DFT results

B3LYP-D4/C-PCM run on first transition state in the aqueous cleavage of the Si-N bond of Si(NHSiH3)3-NH2 (a cluster model of silicon nitride) by HF2⁻ with NH4⁺, 3 further explicit waters, etchant at 1 mol/L, its parts already together, associative path; at this point: Si-F forms finished: Si–N(leaving group) distance = 1.845 Å, unsigned wavenumber of the imaginary mode = 100 cm^-1, Si-F distance (forming bond) = 2.341 Å, angle between the forming bond and the leaving-group bond = 78 °
r2SCAN molecular dynamics run on GaN(0001), with three Cl for every four top Ga atoms, one impact of a neutral 25 eV Ne atom, incident along the normal, on a line that passes 1.42 Å from Cl 1.8 Å above the top and 0.16 Å from Ga 0.1 Å below the top, slab at 0 K, depths below the host's highest atom, negative above it (remark: one trajectory, not a mean) finished: total kinetic energy of the slab atoms after 145.8 fs = 6.41 eV, total kinetic energy of the slab atoms after 270.8 fs = 6.30 eV
LDA run on polar orthorhombic HfO2 (space group 29) with cation-site Gd at 6.25% and compensating O vacancies on 1.56% of the O sublattice, (111)-oriented film, ε = 0% (biaxial), one Hf30Gd2O63 special quasirandom structure, monodomain, x1 along the long cell axis, x3 along P referenced to fluorite (remark: not checked against measurements) finished: C44 = 89 GPa, C55 = 88 GPa, C66 = 126 GPa
ωB97X-D3(BJ) run on gaseous GeMeCl2⁺, singlet, cation of: dichloro(methyl)germanium finished: zero-point vibrational energy = 1.081 eV, smallest harmonic wavenumber = 27 cm^-1, maximum harmonic vibrational wavenumber = 3199 cm^-1
PBE0-D3(BJ)//ωB97X-D3(BJ) run on gaseous TiH2F⁻, triplet, anion of: fluorodihydridotitanium (remark: the singlet is spin-contaminated, so the true gap is probably about twice this) finished: singlet energy relative to the triplet (without ZPE) = 0.25 eV
r²SCAN run on palladium indium selenide Pd5InSe in No. 123 finished: cell length a = 4.049 Å, unit-cell parameter c = 7.066 Å; vs experiment: a = 4.029, c = 6.986 Å (powder diffraction)
ωB97M-V/SMD//B3LYP-D4 with no outer waters and a literature proton hydration energy run on aqueous half-reaction [CrF4(H2O)2]⁻ + e⁻ ⇌ [CrF4]²⁻ + 2 H2O (remark: this method missed its lab check; the method's mean absolute error on like measurements is 0.49 V) finished: E° vs SHE = -1.10 V
a collision-limit estimate on ωB97M-V//PBE0-D3(BJ) run on gas-phase reaction W(OiPr)6 → W(OiPr)5 + OiPr (remark: not checked against measurements) finished: log10 of the upper-bound first-order rate constant (s⁻¹) in the high-pressure limit at 200 °C = -12.6, log10 of the upper-bound first-order rate constant (s⁻¹) in the high-pressure limit at 300 °C = -6.6, log10 of the upper-bound first-order rate constant (s⁻¹) in the high-pressure limit at 400 °C = -2.3
r2SCAN+rVV10 run on PH3 adsorbed on bare NiSi(010), in the setting Pnma, whose b is the shortest axis, coverage 0.89 per nm², intact (remark: the thin slab distorts; the surface is metastable, as it has a lower form; at best metastable, as a reacted form is lower in r2SCAN+rVV10) finished: shortest bond length between an P atom of the adsorbate and an Ni atom of the surface = 2.18 Å, largest change in phosphorus-hydrogen bond length on adsorption = -0.007 Å
r²SCAN run on amorphous In-Ga-Zn-O (In:Ga:Zn = 2:1:2), O atom (neighbours Zn at 1.98 Å (which has 4 O), Zn at 2.00 Å (4 O), In at 2.09 Å (5 O), Zn at 2.16 Å (5 O); 2.48 Å from the defect) at interstitial H (charge -1; as H on metal; nearest metals Zn at 1.5 Å, Zn at 1.9 Å, Zn at 2.3 Å, In at 2.7 Å and Zn at 3.3 Å) (remark: such values missed their lab check; a learned potential made the glass; usually not the lowest form at this charge; includes a lasting rearrangement of the glass; the sign means little, as η is near 1) finished: ¹⁷O C_Q = 3.36 MHz, quadrupolar asymmetry parameter ηQ = 0.96
r2SCAN+rVV10 run on wurtzite ZnO(0001) hydroxylated with 5.6 bridging OH per nm², after adsorption of 3.7 HF per nm², lateral cell area of 1.08 nm² (remark: a rebuilt layer, which a real surface needn't reach; from a provisional projection; the polar slab has an unscreened field) finished: mean F-Zn ICOHP for added F bonded to 1 Zn = -1.66 eV, mean ICOBI per F–Zn bond, added F with 1 Zn neighbors = 0.19
r²SCAN run on melt-quenched amorphous InGaZnO4 (quench rate 3 K/ps), O atom (bonded to 2 In, 1 Ga and 1 Zn; 2.93 Å from the defect) at interstitial H (charge -1; as a hydroxyl; nearest metals Zn at 2.3 Å, Zn at 2.5 Å, In at 2.6 Å, In at 2.6 Å and Ga at 3.0 Å) (remark: such values missed their lab check; a learned potential made the glass; it may ionize in a larger cell; metals trap two of the electrons, and in HSE06 such forms are almost never as stable as charge +1) finished: ¹⁷O C_Q = 1.13 MHz, quadrupolar asymmetry parameter ηQ = 0.27